Calculated properties

Ag1 Li1 O4 S1 (P6_3) was studied in PBEsol+D3, where its formation energy per atom equals -1.36 eV atom⁻¹.
Within SevenNet-l3i5 (machine-learned potential), Ca2 Hf1 O6 Zr1 (P4/mmm) (pressurized to 10 GPa) is found to have an atomic volume of 13.4 Å3/atom.
Within SCAN, Ta6AgAl (Pm-3) (-0.75% biaxial strain in the (001) plane) is found to have a DOS within ~0.2 eV of E_F of 1.244 states/eV per atom.
A freestanding sheet of Mo1 S1 Se1 was studied in HSE06@PBE (remark: doubtful), where its electron affinity equals 3.88 eV.
Co1 Fe2 Pd1 (P-6m2) was studied in SevenNet-0 (machine-learned potential), where its Hill-averaged shear modulus G_H equals 34.48 GPa, its E_Hill equals 97.32 GPa, its elastic stiffness c11 equals 203.6 GPa, its elastic stiffness c12 equals 171.8 GPa, its elastic stiffness c13 equals 132.1 GPa and its elastic stiffness c33 equals 409.6 GPa.
Within GGA-PBEsol, Ge2 W1 (I4/mmm) (uniaxially strained by -1.5% along [001]) is found to have a DOS within ~0.2 eV of E_F of 0.250 states/eV per atom, a mean Fermi speed of 4.500 10⁵ m/s, a strain-induced change in total energy of 3.761 meV atom⁻¹ and a uniaxial stress σ (positive in tension) of -5.599 GPa.
Within GGA-PBEsol, Hf1 O6 Ti1 V1 (P3m1) (pressurized to 10 GPa) is found to have a net spin moment of 0.11 μB/atom.
Within GGA-PBEsol, Co1 Ru1 (R-3m) (remark: not the ground state) is found to have a DOS within ~0.2 eV of E_F of 1.379 states/eV per atom, a mean Fermi speed of 4.057 10⁵ m/s, a spin polarization around the Fermi energy of -7.78 % and a largest on-site spin moment of 0.917 μ_B.
Cr3 O7 Pb1 Tb1 (Cmm2) was studied in PBE+U, where its lattice parameter a equals 10.99 angstrom, its unit-cell parameter b equals 11.23 angstrom and its unit-cell parameter c equals 5.551 angstrom.
Within GGA-PBEsol, double perovskite Ba2YBiO6 (Fm-3m) (remark: without LO-TO splitting) is found to have a top zone-centre optical mode of 713 cm^-1.
Within GFN1-xTB (tight binding), In2PAs (P3m1) (+3% biaxial strain in the (0001) plane) is found to have a strain-induced change in total energy of 14.57 meV atom⁻¹ and a mean in-plane normal stress in the tension-positive convention of 2.824 GPa.
Within GGA-PBEsol, Ba3 Hf1 S9 Sn2 (Cmmm) (lattice parameters set to Pb3HfSn2S9 values) (remark: doubtful) is found to have a DOS within ~0.4 eV of E_F of 0.203 states/eV per atom.
Within PET-MAD-S 1.6 (machine-learned potential), zinc-blende GaN (uniaxially strained by +1.5% along [111]) is found to have an atomic volume of 11.5 Å3/atom. When unstrained GaN (P63mc) is measured, the volume is 11.52 Å³/atom (diffraction).
Within GGA-PBEsol, As2 Na1 Sn2 (R-3m) (under biaxial strain of +0.75% in the (0001) plane) is found to have a DOS within ~0.2 eV of E_F of 0.334 states/eV per atom, a strain-induced change in total energy of 0.947 meV atom⁻¹ and a mean in-plane normal stress in the tension-positive convention of 0.756 GPa.
Within SevenNet-l3i5 (machine-learned potential), NiMo (P4/mmm) (remark: without LO-TO splitting) is found to have a top zone-centre optical mode of 256 cm^-1.
Within GGA-PBEsol, Cd2 Mg1 Te5 Zn2 (Imm2) (under biaxial strain of -1% in the (001) plane) is found to have a lattice parameter a of 4.403 angstrom, a unit-cell parameter b of 4.409 angstrom, a unit-cell parameter c of 32.15 angstrom, a density ρ of 5.417 g/cm3, an average nearest-neighbour interatomic distance of 2.698 angstrom and a shortest bond length from Mg to its first coordination sphere of 2.763 angstrom.